DFT results

When Be1 Se8 Ta4 (F-43m) is calculated with r2SCAN+rVV10, the net moment is 0.00 μB per atom.
When Ga4 Se5 Zn1 (P-3m1) is calculated with DFT-r2SCAN, the volume is 25.5 Å³ per atom.
When Bi2 O2 Se1 (I4/mmm) is calculated with DFT-r2SCAN, the density is 9.43 g/cm³, the energy above competing phases is -49 meV/atom and the cohesive energy is 3.60 eV/atom.
We ran r2SCAN+rVV10 on As1 Lu1 Sb1 Sc1 (R3m) and found that its net moment is 0.00 μB per atom.
When Ir1 La1 Ru3 Sn6 Te6 (R3) is calculated with DFT-r2SCAN, the lattice thermal conductivity along a at 300 K by the Boltzmann equation in r2SCAN is 1.68 W/(m K), the lattice thermal conductivity along b at 300 K by the Boltzmann equation in r2SCAN is 1.68 W/(m K), the lattice thermal conductivity along c at 300 K by the Boltzmann equation in r2SCAN is 1.86 W/(m K), the free path beyond which half of the heat is carried at 300 K by the Boltzmann equation in r2SCAN is 48.0 nm, the mean lattice thermal conductivity with one isotope of each element at 300 K by the Boltzmann equation in r2SCAN is 1.77 W/(m K) and the share of the heat-carrying phonons' scattering that is by four-phonon collisions at 300 K by the Boltzmann equation in r2SCAN is 7.0 %.
We ran DFT-r2SCAN on matlockite-type TbOCl and found that its energy of formation is -3.46 eV per atom. In experiments on TbOCl (P4/nmm), the formation enthalpy is -981.8 kJ/mol (powder, average of published experimental values).
When zinc blende BP is calculated with DFT-HSE06, the energy of formation is -0.49 eV per atom. As measured, it has a formation enthalpy of -115.5 kJ/mol (cubic, 298 K).
When As3 S3 Se1 Si3 W2 (R3) is calculated with r2SCAN+D4, the net moment is 0.00 μB per atom.
When Al1 Ga1 Ge1 N4 Zn1 (Pc) (temperature: 300, bands: hse06, doping: 19) is calculated with Boltzmann transport at a constant relaxation time (r2SCAN's bands fitted to HSE06's, with spin-orbit coupling), the Seebeck coefficient with 10¹⁹ holes per cm³ at 300 K from the bands alone is 444 μV/K, the conductivity mass with 10¹⁹ holes per cm³ at 300 K is 1.82 mₑ, the complexity factor with 10¹⁹ holes per cm³ at 300 K is 2.3, the peak power factor with holes at 300 K for 10 fs is 15.3 μW/(cm K²), the peak power factor with holes at 300 K for 10 fs along the best axis is 17.2 μW/(cm K²) and the ratio of the best axis's peak power factor with holes at 300 K to the worst axis's at that doping is 1.3.
We ran r2SCAN+rVV10 on the (001) surface of HgSn6 (Cmcm) and found that its surface energy is 0.58 J/m².
We ran DFT-PBEsol on Cs2 K3 O1 (Immm) and found that its bulk modulus is 5 GPa.
When Zr5S8 (R-3m) is calculated with DFT-r2SCAN, the volume is 21.1 Å³ per atom.
We ran DFT-r2SCAN on VMo3N (P4/nmm) and found that its largest atomic moment is 0.99 μB, its magnetisation is 0.00 T, its size of the spin polarisation at Fermi level is 0.00 % and its lead of parallel spins over the best other order is -77 meV per magnetic atom.
We ran r2SCANh on La4 O24 Pb4 Ti7 (P-43m) and found that its calculated band gap is 3.11 eV.
When Gd1 P3 Zn3 (P63/mmc) is calculated with DFT-r2SCAN (remark: the magnetic order is undecided), the largest atomic moment is 6.99 μB.
When CsCl-type TaW is calculated with DFT-r2SCAN, the shear modulus is 71 GPa and the Young's modulus is 196 GPa.
We ran DFT-r2SCAN on Br1 Cs1 O3 (R3m) and found that its calculated least direct gap is 4.59 eV.
When Mo1 O3 (R3c) is calculated with an optimally tuned hybrid with spin-orbit coupling, the calculated band gap is 3.94 eV. In experiments on Mo1 O3 (Pnma), the band gap is 2.8 eV (powder, diffuse reflectance).
We ran DFT-PBEsol on romarchite (SnO) and found that its shear modulus is 27 GPa and its Young's modulus is 66 GPa.
We ran Boltzmann transport with scattering in proportion to the density of states (r2SCAN's bands fitted to HSE06's, without spin-orbit coupling) on As1 Na3 (Fm-3m) (temperature: 600, bands: hse06, doping: 21) and found that its Seebeck coefficient with 10²¹ holes per cm³ at 600 K, with scattering in proportion to the density of states is 134 μV/K.
We ran r2SCAN+rVV10 on InSn2Br5 (I4/mcm) and found that its bulk modulus is 18 GPa.
When Cs2 Ga1 O1 Rb1 S2 (P21/c) is calculated with DFT-r2SCAN, the net moment is 0.00 μB per atom.
When O3 Pb1 Ti1 (R3m) is calculated with DFT-HSE06, the electronic permittivity is 6.04, the lowest optical vibration at Γ is 56 cm⁻¹ and the highest vibration at Γ, with the longitudinal shift is 724 cm⁻¹. As measured, O3 Pb1 Ti1 (P4mm) has an electronic permittivity of 7 (300 K).
When RbBiO3 (Pm-3m) is calculated with r2SCAN+rVV10, the bulk modulus is 107 GPa.